r2SCAN run on Au2Al (space group Fm-3m) finished: V/N = 18.4 Å³ per atom
BEEF-vdW run on RuRhPt₄Al₆ (space group I4/mmm) finished: V/N = 14.5 Å³ per atom
PBEsol run on rhombohedral potassium niobate finished: V/N = 12.8 Å³ per atom [experimental value: KNbO3 (P4mm): volume = 12.98 Å³/atom (diffraction)]
BEEF-vdW run on Au₃Ag₂In (space group P-6m2) finished: V/N = 19.6 Å³ per atom